Computed values

(11-20)-oriented C1 Si3 surface (space group R3m, no. 160), 6.8 Å thick / DFT (PBE) / surface energy: 0.93 J/m^2
wurtzite cadmium monosulfide (space group P6_3mc, no. 186), V_Cd^0 defect, 36 atoms per supercell / r²SCANh / calculated largest E_g near the Fermi energy: 1.828 eV / calculated HOMO-LUMO gap: 0.194 eV / net spin magnetisation per cell: 2 μ_B / maximum local spin moment: 0.206 μ_B; vs experimental value: undoped CdS (P63mc): band gap 2.5 eV
(010)-oriented Ge1 O4 Zr1 surface (space group Cmmm, no. 65), 13.4 Å thick / r2SCAN meta-GGA / electron affinity (EA): 5.90 eV
Hf3 N8 Si3 (space group R3, no. 146) / PET-OMAD-S (machine-learned potential) / elastic stiffness constant C44: 83.88 GPa / highest phonon frequency at q = 0 for the cell used in the calculation: 904.3 cm^-1 / Poisson's ratio ν_H in the Hill approximation: 0.298 / longitudinal acoustic velocity (polycrystalline average): 5.781 km s⁻¹ / polycrystalline shear wave velocity: 3.101 km s⁻¹ / Debye temperature from elastic wave velocities: 456.1 K
(001)-oriented ordered Zr0.5Ti0.5Si2 surface (space group C2/m, no. 12), 14.4 Å thick / PET-OMat-S (machine-learned potential) / surface energy: 1.54 J/m^2
ordered Sn0.2Ge0.8 (space group Cm, no. 8), P_Sn defect (site 1 of 2), on 1 of 6 sublattice sites / DFT (PBE) / lattice constant a: 7.277 Å / b: 4.187 Å / cell length c: 17.20 Å / average distance from the dopant site to its 4 nearest neighbors: 2.459 Å / relative change in volume per atom: -1.679 %
As1 B1 Ga1 P1 (space group R3m, no. 160), P_i^0 defect, pure-element reservoirs, 28-atom supercell / r2SCAN meta-GGA (remark: doubtful: it includes the strain energy of another functional's geometry) / formation energy E_f: 1.83 eV
Co3NiSi8 (space group I4/mmm), neutral Ni interstitial, 24-atom cell, from the pure elements / r2SCAN meta-GGA (remark: doubtful: it includes the strain energy of another functional's geometry) / formation energy E_f: 0.06 eV
(001)-oriented rock-salt calcium monotelluride surface, 15.7 Å thick / r2SCAN meta-GGA / electron affinity (EA): 2.82 eV; vs experimental value: CaTe (Fm-3m): electron affinity 3.53 eV (temperature dependence of conductivity and thermionic emission)
ordered Ga0.2Al0.8N (space group R3m, no. 160), Ge_Ga defect, on 1 of 4 sublattice sites / DFT (PBE) (remark: doubtful: it includes the strain energy of another functional's geometry) / substitutional energy: 2.48 eV
ordered Hf0.75Zr0.25N (space group P4/mmm, no. 123), B_N defect (next to 2 Hf and 4 Zr), on 1 of 16 sublattice sites / DFT (PBEsol) (remark: doubtful) / substitutional energy: 2.52 eV
CuGaTe2 (copper gallium ditelluride) (space group R3m, no. 160) / DFT (PBEsol) / lattice constant a: 4.251 Å / cell length c: 20.63 Å
Hf2TiC3 (space group Immm) / DFT (PBEsol) / mean atomic volume: 11.5 A^3/atom
Sn4Si3Ge (space group Cm) / PET-OMat-S (machine-learned potential) / Hill shear modulus: 32.38 GPa / Young's modulus (Voigt–Reuss–Hill average): 80.00 GPa / highest phonon frequency at q = 0 for the cell used in the calculation: 406.7 cm^-1 / ΔE_mix vs. Imm2 SnGe and Imm2 SnSi: 2.855 meV per atom / Poisson's ratio ν_H in the Hill approximation: 0.235 / Vickers hardness predicted by an empirical model: 4.889 GPa
(001)-oriented rutile vanadium(IV) oxide surface, 7.0 Å thick / DFT (PBEsol) / work function: 4.70 eV; vs experimental value: VO2 (P21/c): work function 4.81 eV
(100)-oriented rutile-type iridium(IV) oxide surface, 4.5 Å thick / MACE-MPA-0 (machine-learned potential) / surface energy: 1.62 J/m^2
Pb2SSe (space group R-3m) / DFT (PBE) / calculated lowest direct band-gap energy E_dir: 0.264 eV; vs experimental value: PbS0.5Se0.5 (alloy, Fm-3m): band gap 0.33 eV (300 K)
ZrO2 (zirconium(IV) oxide) (space group P4_2/nmc, no. 137), (100) surface, 9.0 Å thick / DFT (PBE) (remark: doubtful: it includes the strain energy of another functional's geometry) / surface energy: 1.33 J/m^2; vs experimental value: ZrO2 (tetragonal, P42/nmc): mean surface energy 0.9 J/m² (nanostructure, surface enthalpy, nanocrystalline samples, area from XRD crystallite size, oxide melt solution calorimetry)
(110)-oriented face-centered cubic elemental ruthenium surface, 9.3 Å thick / PET-MAD-S 1.6 (machine-learned potential) / surface energy: 2.99 J/m^2
As2Se3 (diarsenic triselenide), Se_As^0 defect (6-fold site) in a sheet, 30 atoms per supercell / DFT-LDA / calculated largest E_g near the Fermi energy: 0.458 eV / calculated HOMO-LUMO gap: 0.000 eV
Co3 Ge2 (space group P-6m2, no. 187) / DFT (PBEsol) / lattice constant a: 3.883 Å / cell length c: 4.803 Å / density: 8.529 g cm⁻³ / mean nearest-neighbour distance: 2.308 Å / shortest interatomic contact: 2.242 Å
(110)-oriented NaCl-type indium(II) selenide surface, 6.3 Å thick / DFT-LDA / work function: 4.84 eV; vs experimental value: InSe (R3m): work function 4.5 eV ((001) face, XPS secondary-electron cutoff)
MnTe (manganese monotelluride) (space group P6_3/mmc, no. 194), V_Te^0 defect, 32 atoms per supercell / r²SCAN+rVV10 (remark: not the ground state) / density of states within about 0.4 eV of the Fermi energy: 0.473 states/eV per atom / spin polarization ratio near the Fermi energy: 3.11 % / net spin magnetisation per cell: 68.81 μ_B / maximum local spin moment: 4.142 μ_B
Ge1 Si6 Sn5 (space group P31m, no. 157) / PET-OMat-S (machine-learned potential) / bulk modulus K: 55 GPa
ReAg2Cl6 (space group R-3), sheet, 2 layers / DFT (PBE) / maximum local spin moment: 2.568 μ_B
(100)-oriented Co1 Hf1 Ni1 Si2 surface (space group I-4m2, no. 119), 7.4 Å thick / DFT (PBEsol) (remark: doubtful: the cells may differ in a second way, such as a distortion that only some of them made, so their differences needn't come from the stated change) / density of states within about 0.2 eV of the Fermi energy: 0.748 states/eV per atom
InAs (space group Pa-3), Sn substituting for In, 1 in 16 / optB86b-vdW (remark: doubtful: it includes the strain energy of another functional's geometry) / substitutional energy: 0.43 eV
ordered Na0.25Li0.75I (space group Pm-3m, no. 221) / DFT (PBEsol) (remark: doubtful) / directional harmonic mean hole mass ⟨1/m_h*⟩⁻¹: 0.669 mₑ
ordered W0.5Mo0.5 (space group C2/m, no. 12), Ta_W defect (next to 4 Mo and 4 W), on 1 of 12 sublattice sites / r2SCAN meta-GGA / lattice constant a: 9.999 Å / b: 3.164 Å / cell length c: 8.959 Å / average distance from the dopant site to its 8 nearest neighbors: 2.759 Å / relative change in volume per atom: 0.470 %
(110)-oriented Al1 Ni1 Ru1 Ta1 surface (space group P4mm, no. 99), 4.3 Å thick / DFT (PBEsol) / calculated energy gap: 0.00 eV
2H-carborundum (space group P6_3mc, no. 186), N_C defect, on 1 of 18 sublattice sites / PET-OMat-S+D3(BJ) (machine-learned potential) / substitutional energy: -1.37 eV
(110)-oriented Ir1 La1 P1 surface (space group I4_1md, no. 109), 5.8 Å thick / r2SCAN meta-GGA / calculated energy gap: 0.00 eV; vs experimental value: bulk Ir1 La1 P1 (I41md): band gap 0 eV (a metal, no gap)